We ran r²SCAN0 on PbMg5S3Se3 in Cm and found that its computed E_g is 3.83 eV.

We ran GGA-PBEsol on Mg3CdZn2O6 in Cm (+2% biaxial strain in the (001) plane, other dimensions held) and found that its computed E_g is 1.33 eV.

When MoSeTe in P-6m2 is calculated with r2SCAN meta-GGA, the conduction-band effective mass is 0.70 m_e.

When Mn₆AuInC₂ in P4/mmm is calculated with MACE-MPA-0 (machine-learned potential), the B_0 is 134 GPa.

When PbGe₃ in P-4m2 is calculated with DFT-LDA, the frequency of the lowest Γ-point optical mode (negative values denote imaginary frequencies) is 51.09 cm^-1.

When LaSc₂S₄I in P4/mmm (-3% strain along [100], no Poisson relaxation) is calculated with PET-OMAD-S (machine-learned potential), the total energy per atom referenced to zero strain is 6.530 meV atom⁻¹ and the applied uniaxial stress (σ > 0 for tension) is -2.260 GPa.

We ran PBE+D3(BJ) on 1T-TiSe2 in P-3m1 (at 1.5 GPa) and found that its resistivity–mean free path product in the basal plane is 22.62 10⁻¹⁶ Ω m² and its product of resistivity and electron mean free path along the c direction is 46.41 10⁻¹⁶ Ω m².

We ran PET-OMAD-S (machine-learned potential) on ScGa2AlN4 in Pm and found that its ΔE_f is -1.07 eV/atom.

We ran GGA-PBE on CdF2 in P42/mnm (+2.4% biaxial strain in the (001) plane) (remark: doubtful) and found that its harmonic mean of the directional hole effective masses is 1.570 m_e.

As measured, unstrained SiC (3-layer polytype, F-43m) has a highest zone-centre phonon of 795 cm⁻¹ (Raman). When SiC in P63/mmc (-1% uniaxial strain along [11-20]) is calculated with non-SCC DFTB (tight binding) (remark: without LO-TO splitting), the highest phonon wavenumber at q = 0 (without LO–TO splitting) is 1037 cm^-1.

When Sn3GeO8 in Cmmm is calculated with rigid-ion Morse (force field), the average volume per atom is 11.3 A^3/atom.

We ran optB88-vdW on Sn₅S₂SeTe₂ in I4mm and found that its average volume per atom is 30.9 A^3/atom.